Calculated properties

FeSi-type osmium monosilicide(001) surface, 4.7 Å film / r2SCAN (remark: doubtful: it includes the strain energy of another functional's geometry) / specific surface energy: 2.7 J/m2
C$_5$GeSi$_6$ (Pmm2), neutral C on the Si site (site 2 of 4), 48-atom cell / r2SCAN / mean outward relaxation of the nearest neighbours around the defect: -0.236 angstrom / displacement d$_{max}$ of the most displaced host atom: 0.405 angstrom
In3PAsSb (Imm2) / PBE / lowest ω$_{opt}$(Γ) (< 0 if imaginary): 42.57 cm-1
TiPdGe (P31m), Si substituting for Ge (next to 3 Pd and 6 Ti), 1 in 9 / PBEsol (remark: doubtful: it includes the strain energy of another functional's geometry) / substitutional energy: -0.5 eV
ordered ZnSe$_{0.5}$S$_{0.5}$ (P-4m2), neutral S on the Se site, 32-atom cell / r2SCAN / mean outward relaxation of the nearest neighbours around the defect: -0.086 angstrom / displacement d$_{max}$ of the most displaced host atom: 0.086 angstrom
willemite-II silicon nitride / LDA / calculated maximum gap around the Fermi energy: 3.861 eV / calculated occupied-unoccupied gap: 3.861 eV [experimental value: Si3N4 (amorphous): band gap 4.8 eV (photoelectron spectroscopy)]
BiSbSe$_2$Te (R3m), sheet, 2 layers / PBE+D3(BJ) (remark: doubtful) / IP: 5.5 eV
NiFe (P-6m2), (11-20) surface, 8.6 Å film / LDA / magnetic moment: 1.7 μ_B/atom
β-tin nitride(10-10) surface (P6$_3$/m), 7.6 Å film / HSEsol / calculated E$_g$: 0.4 eV [experimental value: bulk Sn3N4 (γ, spinel, Fd-3m): band gap 1.55 eV]
Ge$_2$S$_5$Se$_3$Sn$_2$, sheet / PBE (remark: doubtful) / IP: 6.2 eV
AgAl(11-20) surface (P-6m2), 10.2 Å film / PBEsol / specific surface energy: 1.1 J/m2
β-germanium nitride(0001) surface (P6$_3$/m), 4.6 Å film / PBE0@PBE / calculated E$_g$: 2.3 eV
AsGa$_4$PSb$_2$(010) surface (Cm), 10.3 Å film / RPBE / electron affinity χ: 3.8 eV
HfSTe (P3m1) / LDA (remark: doubtful: it includes the strain energy of another functional's geometry) / formation energy per atom: -1.2 eV/atom
ordered Cs$_{0.5}$Rb$_{0.5}$H(11-20) surface (R-3m), 6.6 Å film / PBE / IP: 3.0 eV
Al$_2$GaN$_3$ (P3m1) / RPBE / calculated maximum gap around the Fermi energy: 3.252 eV / calculated occupied-unoccupied gap: 3.252 eV [experimental value: Al2GaN3 (alloy, P63mc): band gap 4.87 eV (film, optical transmittance and reflectance)]
ordered Ge$_{0.5}$Si$_{0.5}$O$_2$(100) surface (Pmn2$_1$), 4.2 Å film / PBE / IP: 7.1 eV
AuCu$_3$Sn$_4$ (P-3m1) / PBEsol / unit-cell edge length a: 4.175 angstrom / unit-cell edge length c: 10.23 angstrom
ZrTiS4 (P21/m) / PBEsol / atomic volume: 18 Å³ per atom
zinc-blende InSb (F-43m), neutral Sb vacancy, 32-atom cell, In-rich / r2SCAN+SOC (remark: doubtful: it includes the strain energy of another functional's geometry) / ΔE$_f$: 2.4 eV
MoRu(11-20) surface (P-6m2), 8.3 Å film / PBE / specific surface energy: 2.6 J/m2
AlTa(010) surface (Cmmm), 6.3 Å film / PBEsol (remark: doubtful: it includes the strain energy of another functional's geometry) / specific surface energy: 2.2 J/m2
BiNa$_3$O$_4$ (P2/c), neutral Na-site vacancy (site 3 of 3), 32-atom cell / HSE06+D3(BJ) (remark: doubtful) / calculated maximum gap around the Fermi energy: 1.964 eV [experimental value: undoped BiNa3O4 (monoclinic, P2/c): band gap 2.61 eV (powder)]
HfN$_3$VZr (P-3m1), Ti substitutional on Zr, 16.7% Ti / r2SCAN (remark: doubtful: the cells may differ in a second way, such as a distortion that only some of them made, so their differences needn't come from the stated change) / near-Fermi-level density of states (DOS, window half-width ≈ 0.4 eV): 0.449 states/eV per atom
Bi$_2$MnSe$_2$Te$_2$ (P1), S substitutional on Se (next to 3 Bi), 1 in 8 / PBE+D3(BJ) / substitutional energy: -0.1 eV
chalcopyrite-type zinc germanium phosphide / LDA / unit-cell edge length a: 5.389 angstrom / unit-cell edge length c: 10.62 angstrom [experimental value: a = 5.465, c = 10.708 Å (chalcopyrite, single crystal)]
BaIO$_2$Sc(100) surface (Cmcm), 9.1 Å film / r2SCAN+D3(BJ)-ATM / IP: 4.5 eV
ordered GaTe$_{0.5}$Se$_{0.5}$ (R3m), under -0.5% of biaxial strain in the (0001) plane (on the ordered crystal's own axes) / rev-vdW-DF2 / calculated maximum gap around the Fermi energy: 0.285 eV / calculated occupied-unoccupied gap: 0.285 eV [experimental value: GaTe0.5Se0.5 (alloy, monoclinic, C2/m): band gap 1.8 eV (nanostructure, photoluminescence)]
CuHf(110) surface (Pm-3m), 4.5 Å film / PBEsol / near-Fermi-level density of states (DOS, window half-width ≈ 0.2 eV): 1.484 states/eV per atom
YNi5 (P6/mmm) / PBE / magnetic moment: 0.3 μ_B/atom
SrCu2As2 (I4/mmm), neutral N interstitial, 25-atom cell, from the pure elements / PET-OMAD-S (machine-learned potential) / ΔE$_f$: 2.2 eV
IrPtSi$_2$(100) surface (Pmn2$_1$), 5.3 Å film / revPBE / near-Fermi-level density of states (DOS, window half-width ≈ 0.4 eV): 0.423 states/eV per atom